DFT results

BaCa3Zn4Ge4 [C2/m, #12] / r2SCAN / density of states within about 0.4 eV of the Fermi energy: 0.195 states/eV per atom
zircon-type ScVO4 [I4_1/amd, #141] / PBEsol / cell volume per atom: 12 Å^3/atom [measured: volume 11.79 Å³/atom (296 K, diffraction)]
In2AlBAs4 [Amm2, #38], +1.5% (001) biaxial strain / LDA / cell volume per atom: 23 Å^3/atom
CaNi2GaSi [I4mm] / PBEsol / lowest zone-center optical phonon frequency (negative if imaginary): 120.4 cm⁻¹ / ρab (phonon-limited, 300 K): 14.52 micro-ohm cm / c-axis electron-phonon resistivity at room temperature: 16.24 micro-ohm cm / electron-phonon coupling strength λ: 0.357 / electron MFP at room temperature: 7.216 nm
CO2 [Pnma, #62] / M06-2X / calculated bandgap: 11.0 eV
MgIr2Sn2 [P-3m1], -1.5% biaxial strain in the (11-20) plane / OFR2 / cell volume per atom: 18 Å^3/atom
Ni3Au3Pd2 [C222, #21] / PET-OMat-S (machine-learned potential) / cell volume per atom: 15 Å^3/atom
Sb2O3 [P2_1/c, #14], -2.4% (010) biaxial strain / PET-OMat-S+D3(BJ) (machine-learned potential) / cell volume per atom: 16 Å^3/atom [measured: unstrained Sb2O3 (Fd-3m): volume 17.10 Å³/atom (diffraction)]